DFT results

According to r2SCAN, SrCaPt3Zn [R3m, #160] (under an applied pressure of 15 GPa) has an a-axis length of 5.446 angstrom, a length of lattice vector c of 12.09 angstrom, a ρ_calc of 12.49 g/cc, an average nearest-neighbor distance of 2.694 angstrom, a shortest bond length from Pt to its first coordination sphere of 2.553 angstrom and a longest Pt–X distance (X = first-shell neighbor) of 3.119 angstrom.
At the PBEsol level, Na2HfAs2 [P-3m1, #164] (cell parameters taken from Na2ThAs2) shows a calculated E_gap of 0.21 eV.
At the r2SCAN level, MgHfN2 [P3m1] (remark: without LO-TO splitting) shows a top zone-centre optical mode of 692 cm^-1.
At the PET-OMat-S (machine-learned potential) level, ZnAgAl2 [P4/mmm, #123] (remark: without LO-TO splitting) shows a top zone-centre optical mode of 218 cm^-1.
At the PBEsol level, Ag2CuAsS4 [I-4, #82] shows a single-crystal elastic constant C44 of 21.82 GPa, a Poisson's ratio (Hill) of 0.384, an isotropic aggregate VP of 4.416 km/s, a polycrystalline transverse sound velocity of 1.919 km/s and a θD from elastic constants of 236.5 K.
At the MACE-MPA-0 (machine-learned potential) level, ZrVAl2 [P4/mmm, #123] shows an E_form of -0.26 eV/atom.
According to HSE06, Sc2PdAu [Fm-3m] has a calculated E_gap of 0.00 eV.
At the SevenNet-l3i5 (machine-learned potential) level, CaMnF6 [R-3] (-4.5% uniaxial strain along [0001], other dimensions held) shows a lowest zone-center optical phonon frequency (negative if imaginary) of 49.04 cm^-1.
At the r2SCAN level, CaLu2O4 [Cmcm, #63] shows a V/N of 13.3 A^3/atom. Experiment gives CaLu2O4 (Pnma) a volume of 13.29 Å³/atom (diffraction).
At the PET-MAD-S 1.6 (machine-learned potential) level, BaZnOTe [P3m1, #156] shows a single-crystal elastic constant C44 of 20.30 GPa, a Poisson's ratio (Hill) of 0.317, an isotropic aggregate VP of 3.612 km/s, a polycrystalline transverse sound velocity of 1.871 km/s and a θD from elastic constants of 212.3 K.
At the PBEsol level, CuInCl4 [I-4, #82] shows a calculated E_gap of 1.25 eV.
According to PET-OMat-S (machine-learned potential), Ga3AlP3N [Pmm2, #25] (remark: without LO-TO splitting) has a top zone-centre optical mode of 493 cm^-1.
At the PET-OMat-S (machine-learned potential) level, In2BiSb [P-4m2, #115] shows a V/N of 38.4 A^3/atom.
At the WC level, Rb4SSe [P4/mmm] (-1% biaxial strain in the (001) plane) (remark: without LO-TO splitting) shows a top zone-centre optical mode of 162 cm^-1.
According to r2SCAN, W4Rh [I4/m] has a DOS within ~0.2 eV of EF of 0.989 states/eV per atom, an intraband plasma frequency ωp (isotropic average) of 5.127 eV, an intraband plasma energy for polarisation parallel to the basal plane of 4.964 eV, a c-axis unscreened plasma energy of 5.440 eV, a ⟨ρλ⟩ (orientational average) of 8.281 10⁻¹⁶ Ω m² and a basal-plane ρλ of 8.884 10⁻¹⁶ Ω m².
At the PET-OMAD-S (machine-learned potential) level, SnSi3 [Pmmn, #59] (cell parameters taken from GeSi3) (remark: without LO-TO splitting) shows a top zone-centre optical mode of 557 cm^-1.